formula  symmetry  lab value  theory  result
perovskite potassium trifluoromagnesate  -  volume = 12.70 Å³/atom (diffraction)  HSE06+D3  atomic volume 12.4 A^3/atom
1T-zirconium disulphide  P-3m1, #164  static permittivity = 34.5 (CdI2 type, in the basal plane, 298 K, infrared reflectance)  r2SCAN+rVV10  εs 30.0
SrGeO3 (strontium metagermanate)  Pm-3m, #221  band gap = 2.8 eV (cubic perovskite)  B3LYP  theoretical electronic band gap 1.84 eV
YAG (Y3Al5O12)  Ia-3d  a = 12.01 Å (cubic, 300 K)  LAK  a 12.079 angstrom